brucite-type Fe(OH)2 by HSE06+D3 → volume 8.1 Å³ per atom [observed: Fe(OH)2 (Cmcm): volume 7.45 Å³/atom (diffraction)]
MnFeAl intermetallic (P63/mmc) by r2SCAN → volume 13.4 Å³ per atom
calcium rhodium boride (CaRh3B2) (P6/mmm) by r2SCAN → volume 13.0 Å³ per atom [observed: volume 12.98 Å³/atom (diffraction)]
Li3TeSe3Cl (R3m) by r2SCAN+rVV10 → volume 25.3 Å³ per atom